Calculated properties

rev-vdW-DF2 gives K4Si23 (Pm-3n) a lattice parameter a of 10.305 Å. As measured, it has a = 10.3 Å (diffraction).